Calculated properties

formula, symmetry, theory, bulk modulus [GPa], expt.
MoMg15Si16O48, Cm, DFT (r2SCAN), 219, -
BiO(NO3) (bismuthyl nitrate), Pcca, r2SCAN+D4, 60, -
SnGe3Te4, R3m, r2SCAN+rVV10, 34, "SnGe3Te4 (alloy, R3m): bulk modulus 34 GPa (resonant ultrasound spectroscopy at room temperature)"
Ga24ZnCo11, I4/mmm, DFT (r2SCAN), 126, -